Simulation summary

compound  space group  system  theory  remark  calculated electronic band gap [eV]  observed
Kr  Im-3m  -  DSH  -  12.47  Kr (solid, Fm-3m): band gap 11.7 eV (from Wannier series limit, n=2 and 3 lines, optical exciton series)
cobalt gallium carbide Co5GaC2  Immm  -0.5% biaxial strain in the (001) plane  r2SCAN  doubtful: it relaxed to a cell whose proportions differ from the given one's by over 8%  0.00  -
MgLa2FeSe6  R-3  -  BEEF-vdW  -  0.00  -
Ga2AsP  Pmc2_1  -  DD-r2SCANH  -  1.82  Ga2AsP (alloy, F-43m): band gap 2.0 eV (300 K)